Calculated properties

1. hexagonal vanadium diboride: r²SCAN-L volume 7.8 Å³ per atom [expt.: volume 7.93 Å³/atom (295 K, diffraction)]
2. dimagnesium plumbide in Fm-3m, cubic: rVV10 volume 28.0 Å³ per atom [expt.: volume 26.38 Å³/atom (293 K, diffraction)]
3. AgPd(IO3)3 in P-1: HSE06 (remark: it relaxed far from the starting structure) volume 16.9 Å³ per atom [expt.: volume 15.61 Å³/atom (173 K, diffraction)]
4. gadolinium monosilicide in Pnma, orthorhombic: vdW-DF3-opt2 volume 22.0 Å³ per atom [expt.: volume 22.12 Å³/atom (diffraction)]
5. neodymium orthovanadate in I41/amd, tetragonal: SCAN volume 14.4 Å³ per atom [expt.: volume 14.39 Å³/atom (diffraction)]
6. PbTaSe2 in P-6m2, hexagonal: AM05 volume 23.8 Å³ per atom [expt.: volume 23.96 Å³/atom (diffraction)]
7. Ag2Nb(S2)(P2S6) in Pnma: vdW-DF3-opt2 volume 20.9 Å³ per atom [expt.: volume 20.92 Å³/atom (diffraction)]
8. tetragonal bismuthyl iodide in P4/nmm, tetragonal: optB86b-vdW volume 24.7 Å³ per atom [expt.: volume 24.16 Å³/atom (diffraction)]
9. 2-MnP4 in P-1: optB86b-vdW volume 14.5 Å³ per atom [expt.: volume 14.61 Å³/atom (diffraction)]
10. argyrodite Ag8GeS6: RPBE (remark: it relaxed far from the starting structure) volume 22.3 Å³ per atom [expt.: volume 19.99 Å³/atom (diffraction)]
11. chromium gallium carbide in P63/mmc, hexagonal: SCAN volume 11.7 Å³ per atom
12. YAG (yttrium aluminum garnet): PBE volume 11.1 Å³ per atom [expt.: volume 10.83 Å³/atom (diffraction)]
13. Sm4GaSbS9 in Aea2, orthorhombic: LDA volume 21.4 Å³ per atom [expt.: volume 22.52 Å³/atom (293 K, diffraction)]
14. trinickel boride in Pnma, orthorhombic: BLYP volume 9.9 Å³ per atom [expt.: volume 9.48 Å³/atom (293 K, diffraction)]
15. antimony arsenide in R3m, rhombohedral: BEEF-vdW volume 29.3 Å³ per atom [expt.: SbAs (R-3m): volume 25.35 Å³/atom (diffraction)]
16. CeB4 in P4/mbm: revPBE volume 10.6 Å³ per atom [expt.: volume 10.64 Å³/atom (diffraction)]